Simulation summary

normal spinel copper(II) gallate by PBEsol => density 6.131 g/cm³, mean distance to the nearest neighbour 1.973 Å, lattice constant a 8.332 Å, mean distance from the Ga site to its 6 nearest neighbours 1.994 Å [experiment: density 6.17 g/cm³ (spinel, X-ray density), a = 8.304 Å (spinel)]
Mg4SSeTe2 (No. 139) by LDA => calculated band gap 0.87 eV
ordered Sn0.25Ge0.75Te (No. 6) by PBE (remark: doubtful: the gap is so narrow that the bands may be crossed or inverted) => calculated band gap 0.08 eV
InGaAl8As10 (No. 8) by r2SCAN+rVV10 (remark: doubtful: it includes the strain energy of another functional's geometry) => energy of formation -0.55 eV per atom
Si6C4SnGe (No. 1) by PET-OMat-S (machine-learned potential) (remark: without LO-TO splitting) => top optical phonon 748 cm⁻¹
CdInGaSe4 (No. 82), -3% biaxial strain in the (110) plane by r2SCAN => mean electron mass 0.15 electron masses
In3GaP4 (Pmmm), at 4.5 GPa by PW91 => calculated band gap 0.00 eV [experiment: In0.75Ga0.25P (P63mc): band gap 1.6 eV (nanostructure, 10 K, photoluminescence assigned to band-to-band emission)]
In2GaAlN4 (No. 8), +1.6% biaxial strain in the (001) plane by GFN1-xTB (tight binding) => volume 15.0 Å³ per atom